Simulation summary

copper zinc tin sulfide (Cu2ZnSnS4) (No. 31)
functional: r2SCAN
volume: 19.8 Å³ per atom
experiment: Cu2ZnSnS4 (I-4): volume = 20.02 Å³/atom (293 K, diffraction)